First-principles data

W5B21 (P63/m) / LAK / bulk modulus: 289 GPa
zircon-type erbium vanadate / r2SCAN0 / bulk modulus: 157 GPa [measured: bulk modulus = 134 GPa (single crystal, single-crystal XRD in helium)]
zirconium tin carbide MAX phase / r2SCANh / bulk modulus: 138 GPa
NaCl-type ytterbium(III) phosphide / RPBE / bulk modulus: 60 GPa [measured: bulk modulus = 104 GPa (295 K, synchrotron powder X-ray diffraction under pressure)]
δ′-LiAl3 (Pm-3m) / r²SCAN / bulk modulus: 71 GPa
cubic barium metatitanate (Pm3̄m) / LDA / bulk modulus: 196 GPa [measured: bulk modulus = 200 GPa (cubic perovskite)]
rhombohedral bismuth iron oxide / HSE06+D3 / bulk modulus: 120 GPa [measured: bulk modulus = 100 GPa (powder, synchrotron XRD in a diamond anvil cell at room temperature)]
orthorhombic nickel orthovanadate (Cmce) / HSE06+D3 (remark: D3 may have made this false) / bulk modulus: 154 GPa [measured: bulk modulus = 139 GPa (orthorhombic kagome staircase, 300 K, high-pressure synchrotron powder XRD)]
orthorhombic caesium tetrachloromercurate (Pnma) / optB86b-vdW, Reuss's bound, as under hydrostatic pressure / bulk modulus: 12 GPa
Bi4Si3O12 (I-43d) / PBE / bulk modulus: 54 GPa
V (Im-3m) / BEEF-vdW / bulk modulus: 183 GPa [measured: bulk modulus = 160 GPa (298 K)]
zinc blende cadmium(II) telluride / HSE06+D3 / bulk modulus: 46 GPa [measured: bulk modulus = 42.5 GPa (zincblende, ultrasonic)]
trippkeite copper(II) metaarsenite / B3LYP / bulk modulus: 16 GPa
zircon-type bismuth vanadium tetraoxide / MS2 / bulk modulus: 122 GPa [measured: BiVO4 (C2/c): bulk modulus = 150 GPa]
orthorhombic neodymium scandium oxide (Pnma) / r2SCAN0 / bulk modulus: 183 GPa
wurtzite BeO (P63mc) / PET-OMAD, Reuss's bound at 300 K, on a structure that the potential relaxed and DFT didn't / bulk modulus: 196 GPa [measured: bulk modulus = 224 GPa (wurtzite)]
η-Ti₄Ni₂O / vdW-DF2 / bulk modulus: 152 GPa
GdVO4 (I41/amd) / r2SCAN+D4 / bulk modulus: 137 GPa [measured: bulk modulus = 114.6 GPa (powder, ultrasonic measurements)]
zinc blende copper monochloride / PBEsol / bulk modulus: 63 GPa [measured: bulk modulus = 40 GPa (cubic ZnS type, mean cation polyhedral modulus, equals crystal's by symmetry)]
bixbyite diindium trioxide (Ia3̄) / r2SCAN+rVV10 / bulk modulus: 174 GPa [measured: bulk modulus = 192.7 GPa (cubic bixbyite, single crystal)]
β-dimolybdenum nitride / HSE06+D3 / bulk modulus: 368 GPa [measured: Mo2N (phase not stated): bulk modulus = 301 GPa]
monoclinic tetraboron carbide (Cm), r2SCAN-optimized structure / RPA / bulk modulus: 245 GPa [measured: B4C (R-3m): bulk modulus = 253.7 GPa (298 K)]
spinel zinc gallium oxide (Fd3̄m) / r2SCAN+rVV10 / bulk modulus: 202 GPa [measured: bulk modulus = 233 GPa (spinel)]
C15 yttrium dialuminide / HSE06+D3 / bulk modulus: 93 GPa [measured: bulk modulus = 80 GPa]
cubic Laves phase lanthanum dialuminide / HSE06+D3 / bulk modulus: 79 GPa [measured: bulk modulus = 69 GPa]
zinc blende mercury(II) selenide (F4̄3m) / PBE0 / bulk modulus: 51 GPa [measured: bulk modulus = 51.7 GPa (zincblende)]
orthorhombic nickel monosilicide (Pnma) / vdW-DF-cx / bulk modulus: 178 GPa [measured: bulk modulus = 165 GPa (powder, 300 K, synchrotron X-ray diffraction in a diamond anvil cell)]
wurtzite aluminium nitride (P6₃mc) / HSEsol / bulk modulus: 217 GPa [measured: bulk modulus = 207.9 GPa (hexagonal)]
B1 magnesium monosulfide / r2SCAN, Reuss's bound at 300 K / bulk modulus: 75 GPa [measured: bulk modulus = 78.9 GPa]
cubic rubidium tetrahydridoborate (F4̄3m) / r²SCAN / bulk modulus: 14 GPa [measured: RbBH4 (Fm-3m): bulk modulus = 14.5 GPa]
rhombohedral lanthanum aluminium oxide (R3̄c) / PBEsol, Reuss's bound at 300 K, on the crystal relaxed again in that / bulk modulus: 187 GPa [measured: bulk modulus = 195.8 GPa (average of Carpenter et al.'s measured elastic constants)]
BaV2O6·H2O (P212121) / revPBE, Reuss's bound, as under hydrostatic pressure (remark: it relaxed far from the starting structure) / bulk modulus: 14 GPa